r2SCAN gives Nb2InC in P-3m1, #164 an atomic volume of 16.2 Å^3/atom.
r2SCAN predicts that RbV2OTe2 in P4/mmm, #123 has an atomic volume of 23.7 Å^3/atom.
r2SCAN+U+rVV10 predicts that CoTcO4 in Cmmm, #65 has an atomic volume of 9.9 Å^3/atom.
HSEsol predicts that SrMgZnN2 in P-3m1, #164 has an atomic volume of 13.4 Å^3/atom.
r2SCAN+rVV10 predicts that KHfO2F in P4/mmm, #123 has an atomic volume of 14.1 Å^3/atom.
HSE06 predicts that NaNO in C2/m, #12 has an atomic volume of 11.9 Å^3/atom.
HSE06 predicts that CaMnN2 in R-3m, #166 has an atomic volume of 10.8 Å^3/atom.
PBE gives Y2RhPtGa2 in Pmn21, #31 an atomic volume of 19.5 Å^3/atom.
r2SCAN+rVV10 gives Sn2P2S6 in Cc an atomic volume of 24.9 Å^3/atom. Experimentally, Sn2P2S6 (P21/c) has a volume of 22.66 Å³/atom (diffraction).
r2SCAN gives Mn2TeO6 in P42/mnm, #136 an atomic volume of 10.8 Å^3/atom.
r2SCAN predicts that RbScO2 in R-3m has an atomic volume of 14.7 Å^3/atom. Measurements on RbScO2 (P63/mmc) find a volume of 14.63 Å³/atom (diffraction).
r2SCAN gives K5InSn3 in P21/m, #11 an atomic volume of 41.2 Å^3/atom.
r2SCAN gives Be2B9N9 in R3m, #160 an atomic volume of 6.4 Å^3/atom.
r2SCAN+rVV10 predicts that RuTcI4Cl2 in C2/m has an atomic volume of 31.2 Å^3/atom.
r2SCAN predicts that Mn3Si in P63/mmc has an atomic volume of 12.6 Å^3/atom. Measurements on Mn3Si (Fm-3m) find a volume of 11.71 Å³/atom (diffraction).
r2SCAN predicts that AgNbO3 in P-62m, #189 has an atomic volume of 14.3 Å^3/atom. In experiments on AgNbO3 (Pbcm), the volume is 12.15 Å³/atom (292 K, diffraction).
r2SCAN+rVV10 gives Pd3BrCl5 in P1, #1 an atomic volume of 23.3 Å^3/atom.
r2SCAN+U predicts that SrLaTiO4 in Fmm2, #42 has an atomic volume of 14.0 Å^3/atom.
PBE gives Mg2ZnF6 in P42/mnm, #136 an atomic volume of 11.7 Å^3/atom.
r2SCAN predicts that Li14Ba2Pt3 in R32, #155 has an atomic volume of 19.8 Å^3/atom.
PBEsol predicts that Pb3HgS4 in Amm2, #38 has an atomic volume of 25.6 Å^3/atom.
r2SCAN gives YPd2Tl in Fm-3m, #225 an atomic volume of 19.6 Å^3/atom.
r2SCAN predicts that K3FeO4 in Fmm2, #42 has an atomic volume of 17.1 Å^3/atom. When K3FeO4 (Pnma) is measured, the volume is 17.15 Å³/atom (diffraction).
PBE predicts that Zr2VIr5B2 in P4/mbm, #127 has an atomic volume of 14.0 Å^3/atom.
PBE predicts that Gd2CCl2 in P-3m1 has an atomic volume of 25.2 Å^3/atom. Experiment gives it a volume of 23.20 Å³/atom (diffraction).
PBE gives Cr6Be7 in R-3m, #166 an atomic volume of 9.4 Å^3/atom.
r2SCAN+rVV10 predicts that Tl2PbMgTe4 in I-42m, #121 has an atomic volume of 32.8 Å^3/atom.
r2SCAN predicts that Fe2TeO6 in P42/mnm, #136 has an atomic volume of 10.8 Å^3/atom. As measured, Fe2TeO6 (P42/mnm) has a volume of 10.69 Å³/atom (diffraction).
r2SCAN+rVV10 gives AuNbI6 in Cc, #9 an atomic volume of 37.0 Å^3/atom.
r2SCAN predicts that CeNiGe in P63/mmc, #194 has an atomic volume of 19.2 Å^3/atom. Experimentally, CeNiGe (Pnma) has a volume of 18.83 Å³/atom (diffraction).
r2SCAN gives Rb2MnTe2 in Ibam, #72 an atomic volume of 39.9 Å^3/atom. Experiment gives it a volume of 39.08 Å³/atom (diffraction).
r2SCAN+rVV10 predicts that Na2Sr2NF3 in R-3m, #166 has an atomic volume of 15.5 Å^3/atom.